First-principles data

| crystal | space group | measured | method | result |
|---|---|---|---|---|
| Sc2Ti11Mo8Pt3B24 | Pmmm | - | DFT-r2SCAN | bulk modulus 252 GPa |
| tetragonal ZnAl2SiAs4 | I-42m | - | DFT-HSE06 | computed least direct gap 1.95 eV; computed band gap with spin-orbit coupling 1.87 eV; density 4.16 g/cm³; energy above competing phases 5 meV/atom |
| wurtzite zinc telluride | P63mc | ZnTe (P63mc): band gap = 2.3 eV (nanostructure, micro-photoluminescence of single nanowires at room temperature) | DFT-HSE06 | computed band gap 2.4 eV |
| KRh3O6 | Cmcm | - | DFT-r2SCAN | energy of formation -1.1 eV/atom |